Computed values

| formula | symmetry | system | functional | result | measured |
|---|---|---|---|---|---|
| H2CdO2 | - | 2D slab, ε_biax = -2% in plane | PBEsol+SOC | ionization energy 4.17 eV | - |
| In2GaAlO4 | No. 164 | - | GGA-PBE | lowest optical phonon at the zone centre (negative if imaginary) 42.55 cm⁻¹ | - |
| ThCr2Si2-type KNi2Se2 | - | at 4.5 GPa | PET-MAD-S 1.6 (machine-learned potential) | volume 18.2 Å³/atom | KNi2Se2 (I4/mmm) at ambient pressure: volume 20.49 Å³/atom (diffraction) |
| PbZnSSe | No. 156 | at 2 GPa | WC | hole mass (harmonic mean over directions) 0.652 m_e | - |
| Ti5Al2C3 MAX phase | - | - | PET-OMat-S (machine-learned potential) | energy of formation -0.78 eV/atom | - |
| HfTi3O8 | No. 13 | P2/c ordered phase, 50% dissimilar pairs | GGA-PBEsol | energy relative to the C222 order 1.571 meV/atom | - |
| Ru2Co3Zn5 | No. 187 | - | SevenNet-0 (machine-learned potential) | volume 13.4 Å³/atom | - |
| LiScAlNbO6 | No. 6 | - | vdW-DF-cx | volume 12.3 Å³/atom | - |